SnBa2Te3 [#15] (P = 3 GPa) was studied in DFT-PBEsol, where its calculated band gap equals 1.3 eV.
C12H12Br4CuN2 [#2] (lattice parameters set to C12H12Cl4CuN2 values) was studied in r2SCAN+D3(BJ) (remark: doubtful: a missing or small moment may come from starting with too little spin, or none), where its density of states within about 0.4 eV of the Fermi level equals 0.083 states/eV per atom.
Al2RuTi [#216] was studied in DFT-PBEsol, where its calculated band gap equals 0.5 eV.
D022 Pd3V [#139] was studied in DFT-r2SCAN, where its net moment equals 0.3 μB/atom.
CaBa2S3 [#164] (lattice parameters set to Ba2SrS3 values) was studied in DFT (LDA), where its calculated band gap equals 1.9 eV.
Sn2BaO3 [#15] (P = 1 GPa) was studied in DFT-PBEsol, where its calculated band gap equals 1.1 eV.
Within DFT-HSE06, InCd2AgSe4 [#8] (lattice parameters set to AgCd2GaSe4 values) is found to have a calculated band gap of 0.8 eV.
PbMn7 [#225] was studied in PET-OMat-S (machine-learned potential), where its bulk modulus equals 148 GPa.
Within DFT-r2SCAN, GaCoFe [#156] is found to have a net moment of 1.1 μB/atom.
Within MVS, POBr3 [#31] (remark: doubtful) is found to have a hole mass (harmonic mean over directions) of 2.420 m_e.
C3Se8 [#2] (P = 1 GPa) was studied in HSE06+D3, where its calculated smallest direct gap equals 2.069 eV.
Within DFT (LDA), HgAu2SiS2Se2 [#42] is found to have an energy of formation of -0.2 eV/atom.
Within DFT-PBEsol, Pr2O3 [P-3m1] (-2.4% biaxial strain in the (11-20) plane) is found to have a strain normal to the (11-20) plane of 2.386 %.
Within DFT-r2SCAN, Rh6TiHf [#123] (biaxial ε∥ = +2.4%, (001) plane) is found to have a volume of 15 Å³/atom.
CoCsCl3 [#194] (biaxial ε∥ = +1.5%, (0001) plane) was studied in DFT (LDA), where its density of states within about 0.2 eV of the Fermi level equals 0.937 states/eV per atom, its spin polarisation near the Fermi level equals -99.88 % and its largest spin moment on one atom equals 2.392 μB. In the lab, CoCsCl3 (P63/mmc) shows an ordered moment of 3.11 μB (for Co, extrapolated to 0 K, by neutron diffraction, on a single crystal).
C3S8 [#2] (P = 6 GPa) was studied in r2SCAN+D3(BJ), where its calculated band gap equals 1.0 eV.
PbCo2Mn [#225] (under uniaxial strain of -1.5% in the [001] direction) was studied in PBEsol+SOC, where its net moment equals 1.3 μB/atom.
Within HISS, PdNi5Ge3 [#38] (remark: doubtful: it relaxed to a cell whose proportions differ from the given one's by over 8%) is found to have a volume of 12 Å³/atom.
Ge4Si5C3 [#8] was studied in OFR2, where its density of states within about 0.4 eV of the Fermi level equals 0.280 states/eV per atom.
Within DFT-r2SCAN, Cu2MgSiSSe3 [#8] is found to have a mean electron mass of 0.19 m_e.
Within LDA+U, SnCu2SiBr12 [#2] is found to have a density of states within about 0.4 eV of the Fermi level of 0.411 states/eV per atom.
Within PBEsol+DMFT, Ag6Au2Ti [#12] is found to have a calculated band gap of 0.0 eV.
ZrSn2O4 [#135] was studied in DFT-r2SCAN, where its volume equals 17 Å³/atom.
Co2N [#60] was studied in SevenNet-l3i5 (machine-learned potential), where its shear modulus (Hill average) equals 38.77 GPa, its Young's modulus (Hill average) equals 110.1 GPa, its Poisson's ratio (Hill average) equals 0.420, its longitudinal speed of sound in a polycrystal equals 5.935 km/s, its transverse speed of sound in a polycrystal equals 2.208 km/s and its elastic Debye temperature equals 356.3 K.
kesterite SnZnCu2S4 (biaxial ε∥ = +2.4%, (110) plane) was studied in TPSSh, where its calculated band gap equals 1.0 eV.
rock-salt HgO [Fm-3m] (at 16 GPa) was studied in HSE12s, where its calculated band gap equals 0.0 eV. Experiment gives HgO (Pnma) at ambient pressure a band gap of 2.19 eV (powder, photoconductivity).
Zn3Pd2 [#164] (biaxial ε∥ = +2%, (0001) plane) was studied in LDA (VWN), where its density of states within about 0.2 eV of the Fermi level equals 0.364 states/eV per atom.
Within PET-OMat-S (machine-learned potential), Hf2NbSn [Cmcm] is found to have a lowest optical phonon at the zone centre (negative if imaginary) of 76.97 cm⁻¹.
Within vdW-DF3-opt2, Al2Ag2NiRhTi2 [#22] is found to have a calculated band gap of 0.0 eV.
Within DFT-PBEsol, PtRu5Al6 [Cmmm] is found to have an energy of formation of -0.7 eV/atom.
Al4B3As7 [#160] was studied in DFT-r2SCAN, where its hole mass (harmonic mean over directions) equals 0.227 m_e.
cubic perovskite CdTiO3 [Pm-3m] was studied in DFT-r2SCAN, where its density equals 6.056 g/cm³, its mean distance to the nearest neighbour equals 2.085 Å, its lattice constant a equals 3.851 Å and its shortest distance from Cd to another atom equals 2.723 Å. Experimentally, it has a = 3.75 Å (diffraction). Experimentally, CdTiO3 (orthorhombic, Pnma) has a density of 6.5 g/cm³ (298 K).